Calculations on NaLaSeTe (R3m) with PET-MAD-S 1.6 (machine-learned potential) yield a lowest zone-center optical phonon frequency (negative if imaginary) of 92.26 cm^-1. Calculations on B<sub>3</sub>P<sub>2</sub>As (I-4m2, no. 119) (ε = +1% along [100], all other strain components zero) with r²SCAN yield a lowest zone-center optical phonon frequency (negative if imaginary) of 220.2 cm^-1. Calculations on Pd<sub>4</sub>GeSi (Pmmn, no. 59) with GGA-PBEsol yield a density of states N(E) averaged over approximately E<sub>F</sub> ± 0.4 eV of 0.458 states/eV per atom. Calculations on SnHfSSe<sub>3</sub> (P3m1, no. 156) with PBE0 yield a calculated direct gap E<sub>g</sub>,dir of 2.377 eV. Measurements on GeO2 (P42/mnm) find a volume of 9.23 Å³/atom (diffraction). With PET-OMAD-S+D3(BJ) (machine-learned potential), we obtain for rutile GeO<sub>2</sub> (P4<sub>2</sub>/mnm, no. 136) an atomic volume of 9.3 Å3/atom. Calculations on SnGe (P6<sub>3</sub>/mmc, no. 194) with GGA-PBE yield a density of states N(E) averaged over approximately E<sub>F</sub> ± 0.2 eV of 0.516 states/eV per atom and an energy per atom referenced to the P3m1 structure of 128.1 meV/atom. With GGA-PBE, we obtain for HfTi3Si4 (Pm) (+2.25% shear strain between [100] and [010]) a density of states N(E) averaged over approximately E<sub>F</sub> ± 0.4 eV of 0.392 states/eV per atom. With GGA-PBEsol, we obtain for Zn<sub>2</sub>PI (R3m, no. 160) (P = 1 GPa) an atomic volume of 24.3 Å3/atom. In the lab, AgCl (cerargyrite, Fm-3m) shows a static permittivity of 12.3. With GGA-PBEsol, we obtain for B2 AgCl a static k value of 26.6. With GGA-PBEsol, we obtain for Ge (Ia-3) a density of states N(E) averaged over approximately E<sub>F</sub> ± 0.2 eV of 0.193 states/eV per atom. With MACE-MPA-0 (machine-learned potential), we obtain for NaBiO2 (R-3m) an elastic stiffness constant C<sub>44</sub> of 22.33 GPa, a Poisson's ratio (Hill) of 0.282, an isotropic aggregate V<sub>P</sub> of 3.826 km s⁻¹, a transverse sound velocity v<sub>t</sub> of the polycrystalline aggregate of 2.107 km s⁻¹ and a Debye temperature from elastic wave velocities of 279.1 K. Calculations on Hf<sub>3</sub>V<sub>3</sub>C<sub>4</sub> (P3m1, no. 156) with GGA-PBEsol yield a density of states N(E) averaged over approximately E<sub>F</sub> ± 0.2 eV of 0.513 states/eV per atom. Calculations on TiTaRu<sub>2</sub> (Fm-3m, no. 225) with r²SCAN yield a compression modulus of 251 GPa. Calculations on Cu<sub>4</sub>InGa<sub>3</sub>O<sub>8</sub> (C2/m, no. 12) with MACE-MPA-0 (machine-learned potential) (remark: without LO-TO splitting) yield a highest Γ-point phonon frequency of 662 cm^-1. Calculations on GaAlAsSb (Pmm2, no. 25) (-2% equibiaxial strain in (001)) with HSE06@PBE yield a calculated direct gap E<sub>g</sub>,dir of 0.850 eV. With PBE0, we obtain for WMo<sub>3</sub>Se<sub>8</sub> (P-6m2, no. 187) (+3% [0001]/[11-20] shear strain) a calculated direct gap E<sub>g</sub>,dir of 2.569 eV.